DFT results

compound; space group; method; r2SCAN high-frequency relative permittivity; measured
ordered Mg0.25Cd0.25Zn0.5Se; I-4; r²SCAN; 5.77; -
gallium tin telluride Ga6SnTe10; C2; r²SCAN; 9.79; -
MgSiO3 post-perovskite; Cmcm; r²SCAN; 3.18; MgSiO3 (Pbca): electronic permittivity 2.76 (along a, 60 K, polarised infrared reflectance)
lanthanum bismuth oxide LaBi5O9; Cm; r²SCAN; 5.90; -
diopside (CaMgSi2O6); C2/c; r²SCAN; 2.85; -
BiScO4; I41md; r²SCAN; 5.51; -
Mg2GaAsN4; Pmn21; r²SCAN; 4.68; -
AgC2O2; P21/c; r²SCAN; 4.25; -
La2Ti2O7; Cmc21; r²SCAN; 5.15; -
Na2Se2O7; P-1; r²SCAN; 2.56; -